DFT results

When a 0.6 µm, 2×10¹⁵ cm⁻³ doped Al3InAs4 layer is calculated with VASP (mBJ), the V_(BR) is 32.7 V and the e⁻ drift velocity at breakdown is 0.510 10⁷ cm/s.
When Hf2N2ICl (space group P-3m1) is calculated with r²SCAN+D4, the E_form is -1.9 eV/atom.
We ran DFT (r2SCAN) on Na8(O2)(PO4)2 (space group C2/m) and found that its mass density is 2.63 g/cc, its decomposition energy (negative if stable) is 48 meV per atom and its E_coh per atom is 4.28 eV/atom.
When WSe2:Ta ([Ta] = 10^19.9 cm⁻³, growth temperature 1100 °C, anion share 0.6) is calculated with VASP (PBEsol with hybrid band edges), the log₁₀ of the hole density in cm⁻³ is 18.96, the log₁₀ of the solute saturation concentration in cm⁻³ is 20.84 and the supersaturation expressed as a chemical potential difference is -0.662 eV.
When ScNiC2(0 0 1) surface (space group P4/nmm) is calculated with learned potential, on a structure that it relaxed and DFT didn't, the E_ads(N) (MLIP relaxation and energy) is 0.02 eV, the E_ads(O) (MLIP relaxation and energy) is -0.18 eV and the difference in adsorption energies E_ad(N) − E_ad(O) predicted by an ML potential on its own relaxed structures is 0.20 eV.
We ran r²SCAN+rVV10 on Th2N3H(11-20) surface (space group P3m1) and found that its specific surface energy is 1.3 J/m².
We ran DFT (r2SCAN) on WRe2Os2 (space group R-3m) and found that its magnetization M is 0.0 Bohr magnetons per atom.
When the (100) surface of Pd8P (space group Cmmm) is calculated with DFT (r2SCAN), the vacuum work function is 4.9 eV.
We ran DFT-PBE on B2 OsAl(1 1 1) surface and found that its specific surface energy is 2.5 J/m².
We ran r²SCAN+rVV10 on PtBiSb (space group P2_13) and found that its E_form is -0.4 eV/atom.
We ran r²SCAN+rVV10 on LiIrP (space group P4/nmm) and found that its atomic volume is 15 Å³ per atom.
We ran r²SCAN+rVV10 on ScPS4(0 0 1) surface (space group P-1) and found that its specific surface energy is 0.1 J/m².
When Si with 37% Ge, doped with 10^19.4 cm⁻³ Ga, grown at 750 °C is calculated with our DFT code (r²SCAN), the log₁₀ of the hole density in cm⁻³ is 19.40 and the supersaturation expressed as a chemical potential difference is -0.393 eV.
When LaLuSb2 (space group R-3m) is calculated with r²SCAN+rVV10, the atomic volume is 31 Å³ per atom.
When schreibersite-type FeNi2P(1 1 0) surface is calculated with RPBE, the nitrogen adsorption energy calculated with the RPBE functional is 1.13 eV, the oxygen adsorption energy calculated with the RPBE functional is 1.20 eV and the RPBE adsorption energy difference E_ads(N) − E_ads(O) is -0.07 eV.
When Ag3NbS4 (space group P-43m) is calculated with hybrid DFT (HSE06), the theoretical bandgap energy is 2.6 eV.
When CsCl-type LaTl (space group Pm-3m) is calculated with DFT-PBE, the magnetization M is 0.0 Bohr magnetons per atom.
When U2Co2Ga10H (space group Cm) (no spin) is calculated with DFT (r2SCAN), the E_form is -0.3 eV/atom.
We ran DFT (r2SCAN) on AgAuBe68 (space group P3) and found that its E_form is 0.0 eV/atom.
When Al2GeS4 (space group I4) is calculated with r²SCAN+rVV10, the magnetization M is 0.0 Bohr magnetons per atom.
We ran DFT-PBE on CaRh2As2 (space group I4/mmm) and found that its magnetization M is 0.0 Bohr magnetons per atom.
In experiments on MgAl2C2 (P-3m1), the volume is 11.49 Å³/atom (298 K, diffraction). We ran DFT (r2SCAN) on T2-MgAl2C2 (space group P-3m1) and found that its atomic volume is 11 Å³ per atom.
We ran DFT (r2SCAN) on RbAu5(11-21) surface (space group P6/mmm) and found that its specific surface energy is 0.7 J/m².
We ran r²SCAN+rVV10 on Cs3Cu3Nb2Te8 (space group C2/c) and found that its mass density is 5.42 g/cc, its decomposition energy (negative if stable) is 3 meV per atom and its E_coh per atom is 3.72 eV/atom.